Computed values

| compound | symmetry | system | theory | remark | result | measured |
|---|---|---|---|---|---|---|
| ZrWC2 | P-6m2 | (11-20) surface, 9.3 Å film | r2SCAN | - | work function 3.78 eV | - |
| YSe (yttrium monoselenide) | I4/mmm | point defect I_Se, -2.4% (001) epitaxial strain, dopant fraction 1/16 | LDA | - | density of states N(E) averaged over approximately E_F ± 0.4 eV 0.475 states/eV per atom | - |
| α-cristobalite silicon dioxide | P41212 | neutral point defect V_O, 24 atoms per supercell | PBE0@PBE | - | calculated largest gap near E_F 7.727 eV; calculated energy gap between occupied and unoccupied states 7.727 eV | undoped SiO2 (amorphous, fused silica): band gap 8.9 eV |
| WC-type MoN | P-6m2 | (11-20) surface, 7.1 Å film | PBEsol | - | avg. NN distance r_NN 2.102 angstrom; distance between the top and bottom atomic planes of the slab 5.559 angstrom; shortest interatomic distance 2.054 angstrom | - |
| Ta2O5 (tantala) | Pmmn | (010)-oriented surface, 13.1 Å thin film | PBE | - | ionization potential (IP) 5.59 eV | - |
| GaAlSb2 | R3m | (11-20) surface, 8.7 Å film | SCAN | - | ionization potential (IP) 4.85 eV | - |
| orthorhombic ruthenium diboride | - | (100)-oriented surface, 4.3 Å thin film | PW91 | doubtful: it includes the strain energy of another functional's geometry | surface energy 2.71 J/m2 | - |
| Ti2HfCN2 | Imm2 | Zr substituting for Ti (site 2 of 2), 1 in 10 | r2SCAN | - | ΔE_sub 0.13 eV | - |
| ordered Si0.5Ge0.375Sn0.125 | P3m1 | neutral point defect V_Si (site 4 of 4), 32-atom supercell, referenced to the pure elements | PBEsol | - | ΔE_f 2.29 eV | - |
| PdNi | R-3m | (11-20)-oriented surface, 4.0 Å thin film | PBEsol | - | total magnetic moment per atom 0.58 Bohr magnetons per atom | - |
| PdNiSi2 | P21 | (001)-oriented surface, 13.9 Å thin film | PBEsol | - | work function 4.74 eV | - |
| cubic gallium(III) phosphide | - | (110)-oriented surface, 15.6 Å thin film | PBE | - | CBM depth below vacuum 4.13 eV | electron affinity 3.74 eV ((110) face, photoemission ionisation energy less the band gap) |
| ordered In0.5Ga0.5S | R3m | nanosheet, 2-layer stack | PBE+D4 | doubtful | CBM depth below vacuum 4.83 eV | - |
| TaNbO5 | Pmc21 | - | PBE | - | atomic volume 17.7 Å3/atom | - |
| BiSbSeTe2 | R3m | - | PBE+D3(BJ) | - | enthalpy of formation -0.24 eV/atom | - |
| hcp cadmium metal | - | (0001)-oriented surface, 15.9 Å thin film | RPBE | - | surface energy 0.12 J/m2 | Cd (phase not stated): mean surface energy 0.67 J/m² (573 K) |
| ordered W0.5Mo0.5O3 | P4mm | - | HSE06@PBE | - | calculated largest gap near E_F 1.805 eV; calculated energy gap between occupied and unoccupied states 1.805 eV | - |
| Al5InN6 | P2/m | neutral point defect V_Al (site 3 of 3), 24 atoms per supercell | PBEsol | - | average outward displacement of the defect's nearest neighbors 0.093 angstrom; maximum atomic displacement in the host lattice 0.112 angstrom | - |
| rock-salt barium monoxide | - | (110)-oriented surface, 7.9 Å thin film | PBE | - | avg. NN distance r_NN 2.519 angstrom; distance between the top and bottom atomic planes of the slab 5.940 angstrom; shortest interatomic distance 2.512 angstrom | - |
| Ag3AsS3 | R3c | neutral S vacancy, 28-atom cell | HSE06@PBE | - | calculated largest gap near E_F 1.485 eV; calculated energy gap between occupied and unoccupied states 1.485 eV | undoped Ag3AsS3 (R3c): band gap 2.0 eV (approximate) |
| LaLuN2 | P4/mmm | - | PET-OMat-S+D3(BJ) (machine-learned potential) | - | frequency of the highest optical mode at Γ in the computed cell 418.9 cm-1 | - |
| K4BePAs | R3m | (11-20)-oriented surface, 14.2 Å thin film | RPBE+D3 | - | CBM depth below vacuum 2.17 eV | - |
| PbSnSe2 | R-3m | Ga substituting for Pb, 1 in 7 | MACE-MPA-0 (machine-learned potential) | - | ΔE_sub 0.57 eV | - |
| KSbO2 | C2/c | (001)-oriented surface, 11.5 Å thin film | LAK | - | calculated VBM–CBM gap 2.31 eV | - |
| ordered Sn0.75Ge0.25O | - | nanosheet | PET-OMAD-S (machine-learned potential) | doubtful: the cell and its end members may not have kept one structure | mixing energy relative to isostructural SnO and GeO sheets -1.340 meV atom⁻¹ | - |
| 3C-silicon carbide | F-43m | point defect In_Si, sublattice concentration 1/27 | r2SCAN | - | calculated largest gap near E_F 1.394 eV; calculated energy gap between occupied and unoccupied states 0.000 eV | undoped SiC (3C, F-43m): band gap 2.39 eV (298 K) |
| La3AgGeS7 | P63 | - | PBEsol | - | hole conductivity effective mass (directional harmonic mean) 1.053 m0 | - |
| orthorhombic calcium chloride | Pnnm | - | HSE06@PBE | - | calculated VBM–CBM gap 7.14 eV | band gap 10.5 eV (single crystal, XPS and quantum yield) |
| Rh2Al5 | P63/mmc | Ni substituting for Rh (9-fold site), 1 in 8 | PBEsol | - | a-axis length 7.854 angstrom; unit-cell parameter c 7.773 angstrom; ⟨d⟩ from the doped site to its 9 NNs 2.463 angstrom; volumetric strain based on volume per atom -1.349 % | - |
| ordered Hg0.5Cd0.5S0.5Te0.5 | P3m1 | (11-20)-oriented surface, 6.6 Å thin film | PBEsol | - | CBM depth below vacuum 4.22 eV | - |
| AgTlSe | Pnma | (010) surface, 4.6 Å film | LDA | - | CBM depth below vacuum 3.36 eV | - |
| half-Heusler ZrCoBi | - | neutral point defect Bi_Co, 24 atoms per supercell | RPBE | doubtful | total magnetization of the cell 0.000 μB | - |